Calculated properties

Crystal & Symmetry & Case & Functional & Remark & Result & experiment \\
\hline
RhCo3 & Cmmm & +1.6% biaxial strain in the (010) plane, other dimensions held & revPBE & - & net spin moment 1.50 μB per atom & - \\
ordered Zr$_{0.25}$Ti$_{0.75}$Si & Cc & -0.75% (001) biaxial strain & PBE & - & atomic volume 15.5 Å³/atom & - \\
ordered W$_{0.5}$Mo$_{0.5}$ & R$\bar{3}$m & external pressure of 3 GPa & PBEsol & - & a-axis length 2.957 Å; c-axis lattice parameter 12.46 Å; calculated density 14.78 g cm⁻³; average nearest-neighbor distance 2.688 Å; min. W–1NN distance 2.688 Å; maximum distance from W to its first-shell neighbors 2.957 Å & - \\
TiSnSe$_4$ & - & two-dimensional (2D) nanosheet, biaxially strained in plane by +1.6% & PW91 & - & workfunction 5.97 eV & - \\
NaCl-type CaSe & - & under uniaxial strain of +0.75% in the [110] direction & SCAN & doubtful & conduction-band effective mass 0.40 m0 & - \\
Ni & Fm-3m & - & PBEsol & - & electronic DOS in a window of about ±0.2 eV centered on the Fermi energy 1.639 states/eV per atom; mean carrier speed at the Fermi energy 2.886 10⁵ m/s; spin polarisation near the Fermi level -79.87 %; modulus of rigidity (Hill average) 110.7 GPa; Young's modulus (Voigt–Reuss–Hill average) 286.5 GPa; C11 323.4 GPa & shear modulus 77 GPa (annealed), Young's modulus 206 GPa (fcc), C11 261 GPa \\
WC-type NbN & - & - & SevenNet-l3i5 (machine-learned potential) & - & ΔH$_f$ -1.11 eV per atom & NbN (hexagonal): formation enthalpy -55.9 kcal/mol (298 K) \\
BP & Fm$\bar{3}$m & - & PBEsol & - & electronic DOS in a window of about ±0.2 eV centered on the Fermi energy 0.375 states/eV per atom; mean carrier speed at the Fermi energy 11.00 10⁵ m/s; E − E$_{ZB}$ 987.2 meV per atom & - \\
AgH$_4$GaO$_4$ & P2/m & external pressure of 2 GPa & r2SCAN+D3(BJ) & - & calculated electronic band gap 1.41 eV & - \\
ordered Pd$_2$Ge$_{0.5}$Si$_{0.5}$ & C2/m & -2.4% (001) biaxial strain & PBEsol & - & atomic volume 15.4 Å³/atom & - \\
Si2CO6 & C222 & - & r2SCAN & - & conduction-band effective mass 0.54 m0 & - \\
Fe$_2$PtPd & I4/mmm & - & PET-OMat-S (machine-learned potential) & - & modulus of rigidity (Hill average) 126.3 GPa; Young's modulus (Voigt–Reuss–Hill average) 228.5 GPa; C11 176.3 GPa; C12 17.78 GPa; C13 7.76 GPa; C33 158.2 GPa & - \\
ordered Hf$_{0.5}$Zr$_{0.5}$O$_2$ & - & two-dimensional (2D) nanosheet, ΔL/L$_0$ = +2% along the in-plane direction orthogonal to a shortest lattice vector, other dimensions clamped & PBEsol & - & ionization energy 7.79 eV & - \\
chalcopyrite CuAlS$_2$ & - & - & PBE+D3(BJ) & - & atomic volume 18.1 Å³/atom & volume 18.57 Å³/atom (diffraction) \\
GeSi$_2$ & P3m1 & - & PBEsol & - & harmonic mean of the directional hole effective masses 0.171 m0 & - \\
FePtCoNi & Pmmm & - & PBE & - & atomic volume 12.5 Å³/atom & - \\
Ge$_2$Ga$_2$Se$_5$ & P$\bar{3}$m1 & - & PBE & - & electronic DOS in a window of about ±0.2 eV centered on the Fermi energy 0.174 states/eV per atom & - \\
Cs$_4$SnTeS$_3$ & Imm2 & ordered, space group Cm, 33% unlike pairs & PW91 & doubtful: it includes the strain energy of another functional's geometry & ΔH$_f$ -0.95 eV per atom & - \\
In$_3$P$_2$As & Imm2 & - & r2SCAN+D3(BJ) & - & calculated smallest valence-to-conduction band gap at the same k-point 0.754 eV & - \\
SnWO$_5$ & Cc & external pressure of 2 GPa & r2SCAN & doubtful & harmonic mean of the directional hole effective masses 7.449 m0 & - \\
AlB2-type NbB$_2$ & P6/mmm & -2.4% (0001) biaxial strain & PBEsol & - & a-axis length 3.022 Å; c-axis lattice parameter 3.360 Å; calculated density 7.158 g cm⁻³; average nearest-neighbor distance 1.970 Å; min. B–1NN distance 1.745 Å; maximum distance from B to its first-shell neighbors 1.745 Å & unstrained NbB2 (AlB2 type, P6/mmm): a = 3.086, c = 3.318 Å; unstrained NbB2 (hexagonal, P6/mmm): density 6.97 g/cm³ \\
MnCuCd$_2$ & P4/mmm & using the MnCuZn$_2$ cell parameters & PBE & - & average nearest-neighbor distance 2.619 Å; avg. NN distance at the Cd site (12 neighbors) 2.659 Å & - \\
Cd$_6$S$_3$Se$_2$Te & P31m & uniaxially strained by +3% along [1$\bar{1}$00], zero transverse strain & Stillinger-Weber (force field) & - & strain-induced change in total energy 7.394 meV per atom; σ (uniaxial, tension positive) 2.846 GPa & - \\
SiO2 & Fd-3m & - & PBE & doubtful & harmonic mean of the directional hole effective masses 1.589 m0 & - \\
Zn$_4$GeSiO$_8$ & I$\bar{4}$ & - & HSE06@PBE & - & calculated electronic band gap 4.25 eV & - \\
Mg$_2$Si & Fm$\bar{3}$m & - & HSEsol & - & calculated electronic band gap 0.54 eV & band gap 0.77 eV (antifluorite, 0 K) \\
Ga$_2$AlAs$_3$ & Imm2 & under uniaxial strain of -0.8% in the [010] direction & PBE+D3 & - & harmonic mean of the directional hole effective masses 0.117 m0; strain-induced change in total energy 0.512 meV per atom; σ (uniaxial, tension positive) -0.879 GPa & - \\
PtPdSi$_2$ & P2$_1$ & - & PBEsol & doubtful: it relaxed to a cell whose proportions differ from the given one's by over 8% & electronic DOS in a window of about ±0.2 eV centered on the Fermi energy 0.246 states/eV per atom & - \\
cubic GaAs & - & - & PBE & - & atomic volume 23.7 Å³/atom & volume 22.59 Å³/atom (diffraction) \\
Li$_2$GeO$_3$ & Cmc2$_1$ & - & rigid-ion Morse (force field) & - & atomic volume 11.0 Å³/atom & volume 10.66 Å³/atom (diffraction) \\
cubic BiAlO$_3$ & - & external pressure of 2 GPa & HSE06@PBE & - & calculated smallest valence-to-conduction band gap at the same k-point 3.048 eV & - \\
Cu$_2$InGaO$_4$ & P$\bar{3}$m1 & +1.6% (10$\bar{1}$0) biaxial strain & PBEsol & doubtful: it includes the strain energy of another functional's geometry & strain-induced change in total energy 11.76 meV per atom & - \\